Simulation summary

Calculations on UCdO₄ (space group Cmmm, orthorhombic) (+2.4% uniaxial strain along [001], other dimensions held) with DFT (r2SCAN) yield a static dielectric constant of 15.9.

Calculations on orthorhombic BaSi₂ (space group Pnma, orthorhombic) with sX-LDA yield a calculated band gap of 1.00 eV. In experiments on it, the band gap is 1.24 eV (diffuse reflectance).

Calculations on Au₃Ge (space group Pmmn, orthorhombic) with DFT (PBEsol) yield a lattice constant a of 4.741 Å, a lattice constant b of 5.861 Å, a lattice constant c of 4.960 Å, a density of 15.99 g/cm³, a mean distance to the nearest neighbour of 2.857 Å and a shortest distance from Au to another atom of 2.855 Å.

Calculations on Mg2ZrRu4Ge (space group P4/mmm) with DFT (r2SCAN) yield a density of states within about 0.2 eV of the Fermi level of 0.903 states/eV per atom.

With DFT-LDA, we obtain for La3B2C2As2 (space group C2/m) (remark: doubtful: it includes the strain energy of another functional's geometry) a formation energy of -0.44 eV per atom.

Calculations on CoAsS (space group Pmn2₁, orthorhombic) with OFR2 yield a density of states within about 0.2 eV of the Fermi level of 0.056 states/eV per atom.

With PBEsol+D3(BJ), we obtain for Ag₇Cu (space group Fmmm, orthorhombic) (remark: doubtful: it includes the strain energy of another functional's geometry) a formation energy of 0.06 eV per atom.

With PET-OMat-S (machine-learned potential), we obtain for Ta₉S₈ (space group P1, triclinic) a volume of 18.1 Å³ per atom.